{"formula": "monoclinic Ti3O3N2", "sg": "Cm", "case": "interstitial titanium (Ti(i))", "xc": "r2SCAN with HSE06 band edges", "(2+/3+) CTL below the CBM [eV]": 0.63}
{"formula": "Ni5Pt6Sn", "sg": "Immm", "xc": "r2SCAN+SOC", "MAE density [MJ/m³]": 2.30, "magnetocrystalline anisotropy energy [meV per magnetic atom]": 0.48, "μ₀H_a [T]": 14, "magnetic hardness parameter κ": 4.08, "theoretical maximum energy product [kJ/m³]": 34}
{"formula": "orthorhombic Cu2CdSiSe2S2", "sg": "Fmm2", "xc": "DFT (r2SCAN)", "√⟨u²⟩ per Cartesian component for Cu at 298 K [Å]": 0.132, "√⟨u²⟩ per Cartesian component for Cd at 298 K [Å]": 0.126, "√⟨u²⟩ per Cartesian component for Si at 298 K [Å]": 0.088, "√⟨u²⟩ per Cartesian component for Se at 298 K [Å]": 0.099, "√⟨u²⟩ per Cartesian component for S at 298 K [Å]": 0.098}
{"formula": "BaIrF6", "sg": "R-3", "xc": "DFT (r2SCAN)", "EFG tensor eigenvalue V_zz for Ir [×10²¹ V/m²]": 45.7, "iridium electric field gradient (EFG) asymmetry parameter": 0.00}
{"formula": "marshite (CuI)", "case": "r2SCAN+rVV10 optimized structure", "xc": "G0W0@r2SCAN", "calculated E_g [eV]": 2.97, "observed": "band gap = 2.95 eV"}
{"formula": "orthorhombic VPd6Au5", "sg": "Immm", "xc": "DFT (r2SCAN)", "partial DOS of V 3d states at E_F per eV and V atom": 1.00, "partial DOS of Pd 4d states at E_F per eV and Pd atom": 0.36, "partial DOS of Au 5d states at E_F per eV and Au atom": 0.11}
{"formula": "triclinic Pd2Au2Zn5", "sg": "P-1", "xc": "DFT (r2SCAN)", "Au quadrupolar coupling constant C_Q (absolute value) [MHz]": 85.1, "highest-frequency Au NQR line [MHz]": 43.8}
{"formula": "film of Ag(001) on ZrC(110)", "xc": "r2SCAN+rVV10", "work of interfacial separation per unit area [J m⁻²]": 2.03, "min(W_sep, 2γ_metal) [J m⁻²]": 2.03, "equilibrium contact angle [degrees]": 56, "interfacial distance [Å]": 1.55}
{"formula": "trigonal Ba3P6O6N8", "sg": "P-3", "case": "samarium at the barium position (Sm(Ba)), 1a (0, 0, 0)", "xc": "r2SCAN with HSE06 band edges", "remark": "4f levels left out", "(3-/1-) CTL below the CBM [eV]": 1.89}
{"formula": "monoclinic Ba8PdAu2Zn", "sg": "P2/m", "case": "197Au Mössbauer spectroscopy", "xc": "DFT (r2SCAN)", "quadrupole splitting ΔE_Q of Au [mm/s]": 0.23, "EFG tensor eigenvalue V_zz for Au [×10²¹ V/m²]": 1.96, "gold electric field gradient (EFG) asymmetry parameter": 0.79}
{"formula": "Ni3PdPt3", "sg": "R-3", "xc": "DFT (r2SCAN)", "nickel electric field gradient (EFG) asymmetry parameter": 0.38}
{"formula": "tetragonal Fe4Pd5Ag", "sg": "P4/mmm", "xc": "r2SCAN+SOC", "MAE density [MJ/m³]": -0.071, "magnetocrystalline anisotropy energy [meV per magnetic atom]": -0.016}
{"formula": "hexagonal In3PO4", "sg": "P63", "xc": "DFT (r2SCAN)", "298 K rms displacement ⟨u_c²⟩^(1/2) of indium atoms [Å]": 0.146, "rms displacement of In perpendicular to c at 298 K [Å]": 0.143, "298 K rms displacement ⟨u_c²⟩^(1/2) of phosphorus atoms [Å]": 0.091, "rms displacement of P perpendicular to c at 298 K [Å]": 0.110, "298 K rms displacement ⟨u_c²⟩^(1/2) of oxygen atoms [Å]": 0.125, "rms displacement of O perpendicular to c at 298 K [Å]": 0.139}
{"formula": "orthorhombic AuInGeS3", "sg": "Cmcm", "xc": "DFT (r2SCAN)", "EFG tensor eigenvalue V_zz for Au [×10²¹ V/m²]": -43.0, "gold electric field gradient (EFG) asymmetry parameter": 0.11, "Au quadrupolar coupling constant C_Q (absolute value) [MHz]": 569, "highest-frequency Au NQR line [MHz]": 285}
{"formula": "orthorhombic La2IrGa3", "sg": "Fmmm", "xc": "DFT (r2SCAN)", "EFG tensor eigenvalue V_zz for Ir [×10²¹ V/m²]": 45.1, "iridium electric field gradient (EFG) asymmetry parameter": 0.02, "Ir quadrupolar coupling constant C_Q (absolute value) [MHz]": 890, "highest-frequency Ir NQR line [MHz]": 445}
{"formula": "monoclinic HgMn5Cl12", "sg": "C2/m", "xc": "r2SCAN+U+rVV10", "EFG tensor eigenvalue V_zz for Hg [×10²¹ V/m²]": 4.43, "mercury electric field gradient (EFG) asymmetry parameter": 0.01, "Hg quadrupolar coupling constant C_Q (absolute value) [MHz]": 41.4, "highest-frequency Hg NQR line [MHz]": 20.7}